First-principles data

Within PET-MAD-S 1.6 (machine-learned potential), tetragonal indium(III) antimonide [#123] (at p = 1 GPa) is found to have a mean atomic volume of 28.1 Å3/atom. In experiments on InSb (F-43m) at ambient pressure, the volume is 34.12 Å³/atom (diffraction).

Within PBEsol, tetragonal Al<sub>2</sub>BiScO<sub>6</sub> [#123] (remark: without LO-TO splitting) is found to have an ω<sub>max</sub>(Γ) of 808 cm-1.